Computed values

formula  symmetry  system  theory  remark  result  lab value
tetragonal BaO2  -  -2.4% biaxial strain parallel to (001)  PBE0@PBE  -  computed band gap 4.78 eV  -
LiPdAl2  Fm-3m, no. 225  -  PBEsol  -  density of states within about 0.2 eV of the Fermi level 0.224 states/eV per atom; mean Fermi velocity 10.73 10⁵ m/s; shear modulus (Hill average) 61.57 GPa; Young's modulus (Hill average) 156.6 GPa; elastic constant C11 151.9 GPa; elastic constant C12 95.28 GPa  -
TiWAlC  P-6m2, no. 187  -  PBEsol  doubtful: the k-mesh, or the interpolation on it, may be too coarse  electron-phonon coupling constant λ 0.478  -
LiIrGa2  Fm-3m  -  PBEsol  -  lattice constant a 6.016 Å; density 10.33 g/cm³; mean distance to the nearest neighbour 2.605 Å  a = 6.032 Å (295 K, powder X-ray diffraction)
ordered AgBr0.25Cl0.75  Pm-3m, no. 221  -  PBEsol  -  transverse speed of sound in a polycrystal 1.186 km/s; elastic Debye temperature 145.7 K  -
SrGaGeH  P3m1, no. 156  +2% biaxial strain parallel to (0001)  vdW-DF-C09  -  energy relative to the unstrained cell 6.825 meV/atom; mean in-plane stress, positive in tension 2.802 GPa  -
zinc-blende ZnS  F-43m, no. 216  -3% biaxial strain parallel to (001)  PBEsol  doubtful  mean in-plane stress, positive in tension -3.267 GPa  -
L10 AuCu  P4/mmm  at 9 GPa  PBEsol  without LO-TO splitting  highest zone-center phonon 229 cm⁻¹  -
ordered In0.5Al0.5N  R-3m, no. 166  sheared by +3.38% between the [1-100] and [0001] axes  HSE06@PBE  -  computed band gap 3.02 eV  In0.5Al0.5N (alloy, wurtzite, P63mc): optical gap 2.56 eV (film, sputtered on sapphire, degenerate n-type 10^20-10^21 cm-3, Burstein-Moss shifted)
ordered Sn0.5Ge0.25Si0.25  P-4m2, no. 115  -  GFN1-xTB (tight binding)  -  elastic constant C44 19.24 GPa; Poisson's ratio (Hill average) 0.388; Vickers hardness (empirical estimate) 2.392 GPa; longitudinal speed of sound in a polycrystal 4.157 km/s; transverse speed of sound in a polycrystal 1.776 km/s; elastic Debye temperature 196.9 K  -
hcp Ag  P63/mmc  -  PBEsol  -  density of states within about 0.2 eV of the Fermi level 0.290 states/eV per atom; mean Fermi velocity 12.86 10⁵ m/s; Drude plasma energy (mean over directions) 9.033 eV; Drude plasma energy (in the basal plane) 9.029 eV; Drude plasma energy (along c) 9.042 eV; resistivity times mean free path, ρλ (mean over directions) 8.216 10⁻¹⁶ Ω m²  Ag (Fm-3m): plasma energy 9.01 eV (from infrared optical properties), plasma energy 9.1 eV (Drude model parameter); Ag (phase not stated): plasma energy 9.01 eV (Drude fit to measurements, epsilon infinity taken as 1)
MgO  -  ε_[001] = +1.6%, uniaxial  PBEsol  -  electron effective mass 0.34 electron masses  -
TiPd2Al  Fm-3m, no. 225  lattice fixed to that of ZrPd2Al  PBEsol  -  density of states within about 0.2 eV of the Fermi level 0.909 states/eV per atom; mean Fermi velocity 2.899 10⁵ m/s  -
Nb2RuCu  I4/mmm, no. 139  -  r²SCAN  -  lowest optical phonon at the zone centre (negative if imaginary) 150.9 cm⁻¹  -
antifluorite Rb2Te  Fm-3m  -3% uniaxial strain along [001]  HSE06  -  computed band gap 2.58 eV  unstrained Rb2Te (phase not stated): band gap 3.3 eV
CsSnP  P4/nmm, no. 129  -  PBEsol  -  volume 37.7 Å³ per atom  -
CsCl-type SiRu  -  -  r²SCAN  -  volume 12.5 Å³ per atom  -
RuPtAgGa  F-43m, no. 216  lattice fixed to that of RuPtAgAl  AM05  -  density of states within about 0.2 eV of the Fermi level 0.922 states/eV per atom; mean Fermi velocity 3.373 10⁵ m/s  -
In4Sb3N  P-43m, no. 215  -  PET-OMAD-S (machine-learned potential)  -  volume 28.7 Å³ per atom  -
AlBNAs  R3m, no. 160  -  PBEsol+D3  -  lowest optical phonon at the zone centre (negative if imaginary) 152.0 cm⁻¹  -
fluorite-type HgF2  -  at p = 3 GPa  r²SCAN  -  hole mass (harmonic mean over directions) 2.413 m_e  -
GePbC2  P-4m2, no. 115  -  LDA  without LO-TO splitting  highest zone-center phonon 665 cm⁻¹  -
SrSb  P-62m, no. 189  -  HSE06  -  computed band gap 0.00 eV  -
ordered Ga0.5Sc0.5N  R-3m, no. 166  lattice fixed to that of GaAlN2  PBEsol  -  bulk modulus 404 GPa  -
TiRh3  Pm-3m, no. 221  -  r²SCAN  -  volume 13.9 Å³ per atom  volume 13.96 Å³/atom (diffraction)
ZnSe  -  +2% biaxial strain parallel to (110)  WC  -  computed band gap 0.98 eV  unstrained ZnSe (F-43m): band gap 2.69 eV (direct)
ZnTe  F-43m  -  PBEsol  -  lattice constant a 6.071 Å; density 5.728 g/cm³; mean distance to the nearest neighbour 2.629 Å; mean distance from Te to its 4 nearest neighbours 2.629 Å  a = 6.09 Å (zincblende, 300 K), density 5.72 g/cm³
ScAlN2  P3m1  -  PBEsol  doubtful  hole mass (harmonic mean over directions) 7.856 m_e  -
antifluorite Li2Te  -  uniaxial strain ∥ [111]: +2.4%, transverse dimensions constant  PET-OMAD-S+D3(BJ) (machine-learned potential)  -  energy relative to the unstrained cell 2.169 meV/atom; uniaxial stress, positive in tension 1.324 GPa  -
chalcopyrite MgGeAs2  -  -  LDA  -  volume 24.0 Å³ per atom  -
Be  P63/mmc  -  PBEsol  -  density of states within about 0.2 eV of the Fermi level 0.069 states/eV per atom; shear modulus (Hill average) 156.8 GPa; Young's modulus (Hill average) 330.8 GPa; elastic constant C11 308.8 GPa; elastic constant C12 32.37 GPa; elastic constant C13 13.24 GPa  shear modulus 147 GPa (isotropic), Young's modulus 310 GPa (fibre), C11 292 GPa (hexagonal, single crystal, 298 K, adiabatic), C12 27.4 GPa (hexagonal, single crystal, 225 K), C13 14 GPa (hcp, single crystal)
normal spinel MgIn2S4  -  -  PBEsol  without LO-TO splitting  highest zone-center phonon 346 cm⁻¹  -